Calculated properties

In3B2NAs4 (R3m) by DFT (r2SCAN) => density of electronic states g(E) within roughly 0.2 eV on either side of the Fermi level 0.120 states/eV per atom
WO3 (P4/nmm), -2.4% biaxial strain in the (100) plane by MS-PBEl => mean atomic volume 13.9 Å³ per atom [experimental value: unstrained WO3 (P4/nmm): volume 13.83 Å³/atom (diffraction)]
cubic perovskite rubidium magnesium chloride, -1% biaxial strain in the (110) plane by DFT (PBEsol) => ΔE vs. the undeformed cell 1.228 meV/atom, mean biaxial stress (tension positive) -0.725 GPa
orthorhombic La₃SbAs₂ (Immm, orthorhombic) by hybrid DFT (HSE06) => mean atomic volume 31.3 Å³ per atom
Pb4SnTe5 (Immm) by r2SCAN0+SOC => calculated VBM–CBM gap 0.60 eV [experimental value: Pb0.8Sn0.2Te (alloy, Fm-3m): band gap 0.21 eV (300 K, p-type, near-surface region, from extrapolation of capacitance curve, electrolyte capacitance-voltage)]
trigonal SrTbZn₂Ga₂ (P3̄m1, trigonal) by DFT (PBEsol) => mass per unit volume 6.609 g/cm3, average nearest-neighbor distance 2.781 angstrom, a-axis length 4.453 angstrom, unit-cell parameter c 7.563 angstrom, average distance from the Tb site to its 12 nearest neighbors 2.982 angstrom
tetragonal CoNi₂Ga (P4/mmm, tetragonal), -2% uniaxial strain along [001] by hybrid DFT (HSE06) (remark: doubtful; without LO-TO splitting) => highest phonon wavenumber at q = 0 (without LO–TO splitting) 291 cm⁻¹
cubic Sc₃FeO (Pm3̄m, cubic), -1.5% biaxial strain in the (111) plane by DFT (r2SCAN) => magnetic moment 0.23 Bohr magnetons per atom